{"compound": "InGaS3", "space_group": "R32, rhombohedral", "method": "GGA-PBEsol", "hole mass (harmonic mean over directions) [m_e]": 0.623}
{"compound": "AuIn2Sn2", "space_group": "C2/c", "system": "+1.2% uniaxial strain along [001]", "method": "PET-OMat-S (machine-learned potential)", "energy relative to the unstrained cell [meV/atom]": 0.341, "uniaxial stress, positive in tension [GPa]": 0.348}
{"compound": "Ga3AlN4", "space_group": "Pm", "method": "r²SCAN", "bulk modulus [GPa]": 201}
{"compound": "YGa3InN5", "space_group": "Imm2, orthorhombic", "method": "GGA-PBEsol", "electron effective mass [m_e]": 0.36}
{"compound": "InGa3Al2P6", "space_group": "P3m1, trigonal", "method": "MACE-MPA-0 (machine-learned potential)", "formation energy [eV/atom]": -0.44}
{"compound": "CoPtNi", "space_group": "Imm2, orthorhombic", "system": "biaxial ε∥ = -1%, (001) plane", "method": "GGA-PBE", "magnetic moment [μB/atom]": 0.96}
{"compound": "Zr2Cr2WRe", "space_group": "C2/m", "method": "GGA-PBE", "formation energy [eV/atom]": -0.17}
{"compound": "3R-tantalum disulphide", "space_group": "R3m, rhombohedral", "method": "r²SCAN+D3(BJ)", "remark": "without LO-TO splitting", "highest zone-center phonon [cm-1]": 407, "measured": "TaS2 (2H, P63/mmc): highest zone-centre phonon = 404 cm⁻¹ (single crystal, 300 K, Raman spectroscopy)"}